DFT results

K2CdGe (Cmcm), at 1 GPa; PBEsol; volume 31.0 Å³ per atom
TlPbI3 (Cmcm); r2SCAN; volume 42.3 Å³ per atom; vs measured: volume = 40.81 Å³/atom (diffraction)